First-principles data

Q: What does r2SCAN give for thorium iridium beryllium boride (ThIr2BeB) in I4mm?
A: The volume is 15.2 Å³/atom.

Q: What does r2SCAN give for Ca3Pd2Zn4Ga5 intermetallic in Immm?
A: The volume is 18.2 Å³/atom.

Task: estimate the rev-vdW-DF2 result for rutile platinum dioxide.
Answer: volume 11.1 Å³/atom

Task: estimate the r2SCAN result for PbHf(BO3)2 in R-3.
Answer: volume 12.3 Å³/atom

Task: estimate the PBEsol result for Rh2CdSn intermetallic in Fm-3m.
Answer: volume 16.1 Å³/atom

Q: What does rev-vdW-DF2 give for CaCu2 intermetallic in Imma?
A: The volume is 18.3 Å³/atom.

Q: What does r2SCAN+rVV10 give for GeSb2Se4 in R-3m?
A: The volume is 26.0 Å³/atom.

Task: estimate the PBE result for PtSiO4 in Cmcm.
Answer: volume 11.2 Å³/atom

Q: What does r2SCAN+rVV10 give for Fe3Pt2Ga in Cmmm?
A: The volume is 13.4 Å³/atom.

Task: estimate the r2SCAN+rVV10 result for sodium hexafluoroniobate in Fm-3m.
Answer: volume 17.9 Å³/atom

Q: What does r2SCAN+rVV10 give for H5O2F in P21?
A: The volume is 8.1 Å³/atom.

Q: What does rev-vdW-DF2 give for CaSbI2 in P-3m1?
A: The volume is 38.5 Å³/atom.

Q: What does r2SCAN give for calcium aluminum nitride (Ca3AlN3) in P2_1/c?
A: The volume is 14.5 Å³/atom.

Task: estimate the r2SCAN result for sodium lead antimonide (Na5PbSb) in R3m.
Answer: volume 27.4 Å³/atom

Q: What does r2SCAN+rVV10 give for Na2Zn2AsP in P-6m2?
A: The volume is 20.4 Å³/atom.

Task: estimate the r2SCAN result for CaCuPH in P-6m2.
Answer: volume 13.7 Å³/atom

Task: estimate the r2SCAN result for fcc yttrium dihydride.
Answer: volume 11.7 Å³/atom
As measured, YH2 (Fm-3m) has a volume of 12.02 Å³/atom (diffraction).

Task: estimate the r2SCAN result for ruthenium beryllium oxide (Ru2BeO) in P3m1.
Answer: volume 10.3 Å³/atom

Task: estimate the r2SCAN+U result for NiSnF6 in R-3.
Answer: volume 12.9 Å³/atom
In experiments on it, the volume is 13.18 Å³/atom (diffraction).

Task: estimate the PBE result for Zn3In2O6 in R3m.
Answer: volume 13.2 Å³/atom

Q: What does r2SCAN give for MoCdZn8 intermetallic in P-3m1?
A: The volume is 14.9 Å³/atom.

Task: estimate the r2SCAN result for ScGa(CN2)3 in P-6c2.
Answer: volume 12.3 Å³/atom

Task: estimate the r2SCAN result for rhodium iridium carbide (Rh2Ir7C) in P-6m2.
Answer: volume 13.3 Å³/atom

Q: What does r2SCAN+rVV10 give for Zr5Sn3 intermetallic in P6_3/mcm?
A: The volume is 22.6 Å³/atom.